Compound, Space group, Method, Result, lab value
triclinic RbCuUS4, "P-1, no. 2", r2SCAN shifted to the HSE06 gap, refractive index at long wavelengths 2.83; electronic permittivity 8.03; refractive index at 589 nm 3.27; birefringence at long wavelengths 0.698; birefringence at 589 nm 0.917; onset of direct absorption at 1 per μm 1.53 eV, -
triclinic ZrF4·3H2O, "P-1, no. 2", r2SCAN+rVV10 shifted to the HSE06 gap, refractive index at long wavelengths 1.52; electronic permittivity 2.31; refractive index at 589 nm 1.53; birefringence at long wavelengths 0.085; birefringence at 589 nm 0.087; Abbe number 80, -
monoclinic SrHfGe2O7, "C2, no. 5", r2SCAN shifted to the HSE06 gap, refractive index at long wavelengths 1.79; electronic permittivity 3.19; refractive index at 589 nm 1.81; birefringence at long wavelengths 0.041; birefringence at 589 nm 0.042; Abbe number 51, -
monoclinic C20H14N2O2, "P21/c, no. 14", r2SCAN+rVV10 shifted to the HSE06 gap, refractive index at long wavelengths 2.02; electronic permittivity 4.09; refractive index at 589 nm 2.30; birefringence at long wavelengths 0.348; birefringence at 589 nm 0.573; onset of direct absorption at 1 per μm 2.55 eV, -
β-CuI, "P-3m1, no. 164", r2SCAN shifted to the HSE06 gap with spin–orbit coupling, refractive index at long wavelengths 2.32; electronic permittivity 5.39; refractive index at 589 nm 2.44; birefringence at long wavelengths 0.070; birefringence at 589 nm 0.082; onset of direct absorption at 1 per μm 2.94 eV, "CuI (F-43m): refractive index 2.346 (at 589 nm, 298 K), electronic permittivity 4.84"
orthorhombic ordered CsSb0.5As0.5, "Imm2, no. 44", r2SCAN+rVV10 shifted to the HSE06 gap, refractive index at long wavelengths 2.74; electronic permittivity 7.48; refractive index at 589 nm 2.81; birefringence at long wavelengths 0.316; birefringence at 589 nm 0.455; onset of direct absorption at 1 per μm 0.74 eV, -
SrIn2NpBr8, P2/m, r2SCAN+rVV10 shifted to the HSE06 gap, refractive index at long wavelengths 2.12; electronic permittivity 4.50; refractive index at 589 nm 1.82; birefringence at long wavelengths 0.233; birefringence at 589 nm 0.287; onset of direct absorption at 1 per μm 1.35 eV, -
monoclinic Na2Pd(SeO3)2, "C2/m, no. 12", r2SCAN shifted to the HSE06 gap, refractive index at long wavelengths 1.84; electronic permittivity 3.39; refractive index at 589 nm 1.90; birefringence at long wavelengths 0.241; birefringence at 589 nm 0.289; Abbe number 19, -